DFT results

## Ba3Sn2O7 [Cmmm, #65]
MACE-MPA-0+D3(BJ) (machine-learned potential) results
remark: without LO-TO splitting
highest optical phonon frequency at Γ: 665 cm⁻¹

## K2O [Pnma, #62]
MACE-MPA-0 (machine-learned potential) results
average volume per atom: 21.8 A^3/atom
experiment: K2O (Fm-3m): volume = 22.22 Å³/atom (diffraction)

## SrSnSe2 [R-3m]
PBEsol results
heat of formation: -1.21 eV/atom

## B3As2Sb [I-4m2, #119], at 2.5 GPa
rMS-RPBEl results
computed lowest direct band-gap energy E_dir: 1.035 eV

## ZrS2Br2 [C2/m, #12]
rVV10 results
average volume per atom: 26.6 A^3/atom

## CdZnTe2 [Pmc21, #26]
PBEsol results
remark: doubtful
static relative permittivity: 11.3

## MgAg2GeS4 [P-42m]
PBEsol results
elastic stiffness constant C33: 80.72 GPa
elastic stiffness constant C44: 26.14 GPa
isotropic Poisson ratio (VRH): 0.373
polycrystalline longitudinal sound velocity: 4.597 km/s
transverse sound velocity vt of the polycrystalline aggregate: 2.068 km/s
θD from the mean sound velocity: 248.8 K

## CdZn3O4 [P-4m2, #115]
BLYP results
remark: without LO-TO splitting
highest optical phonon frequency at Γ: 488 cm⁻¹

## RuAgBi2O6 [R3, #146]
PBEsol results
remark: without LO-TO splitting
highest optical phonon frequency at Γ: 576 cm⁻¹

## GaAl2N3 [P4/nmm, #129]
PBEsol results
average volume per atom: 8.7 A^3/atom

## RhNi2AgAl4 [P4/mmm, #123]
SCAN results
heat of formation: -0.69 eV/atom

## PbGe5 [P3m1, #156]
PET-OMat-S (machine-learned potential) results
heat of formation: 0.13 eV/atom

## VSeTe [C2/m, #12]
PET-OMat-S (machine-learned potential) results
remark: doubtful: it relaxed to a cell whose proportions differ from the given one's by over 8%
heat of formation: -0.51 eV/atom

## HfPd6Zn [P4/mmm, #123]
r2SCAN+D3(BJ)-ATM results
computed band gap Eg: 0.00 eV

## Hf2Sn2SeS [P4mm, #99]
LDA results
computed band gap Eg: 0.00 eV

## HfNiSi4 [R-3m, #166], on the lattice of TiNiSi4
r²SCAN results
ab-plane electron-phonon resistivity at 300 K: 34.48 uOhm cm
phonon-limited resistivity along the c axis at 300 K: 18.62 uOhm cm
electron-phonon coupling constant λ: 0.315
electron mean free path at 300 K: 9.551 nm

## B2PAs [Pmc21], +2.4% biaxial strain in the (001) plane, other dimensions held
r²SCAN results
E_strained − E_unstrained: 18.83 meV per atom
average of the two in-plane principal stresses (tension taken as positive): 9.425 GPa

## LaNiGe3 [I4mm, #107]
PET-OMAD-S (machine-learned potential) results
lowest optical phonon frequency at Γ (imaginary shown as negative): 93.11 cm⁻¹

## NaLaSn2O6 [R3], on the lattice of NaLaTi2O6
PBEsol results
lowest optical phonon frequency at Γ (imaginary shown as negative): -36.17 cm⁻¹

## cinnabar HgTe, +2% biaxial strain in the (11-20) plane, other dimensions held
PBEsol results
remark: without LO-TO splitting
highest optical phonon frequency at Γ: 164 cm⁻¹
experiment: HgTe (zinc blende, F-43m): highest zone-centre phonon = 116 cm⁻¹ (film, 1.5 K, resonant Raman scattering)

## La2CoGe [R3m, #160]
r²SCAN results
heat of formation: -0.42 eV/atom

## SrCuSi [P4/nmm, #129], on the lattice of SrIrSi
r²SCAN results
electronic DOS in a window of about ±0.2 eV centered on the Fermi energy: 0.438 states/eV per atom
direction-averaged Drude plasma frequency: 3.540 eV
bare in-plane plasma frequency ωp,ab: 3.993 eV
Drude ħω_p (c-axis component): 2.389 eV
ρ0λ averaged over transport directions: 21.56 10⁻¹⁶ Ω m²
basal-plane ρλ: 17.58 10⁻¹⁶ Ω m²

## InAl5P6 [C222, #21], on the lattice of InAl5As6
LAK results
computed lowest direct band-gap energy E_dir: 2.527 eV

## Sr2NbO4 [I4/mmm], at 20 GPa
HSE06 results
computed band gap Eg: 0.00 eV